| Formula | Symmetry | experiment | Functional | Result |
|---|---|---|---|---|
| Li2Pt7Pd7 | Cm | - | PBE | formation energy -0.22 eV/atom |
| Ta2O5 | I4/mmm | Ta2O5 (Pmmm): volume 12.73 Å³/atom (diffraction) | PBE | V/N 19.2 Å3/atom |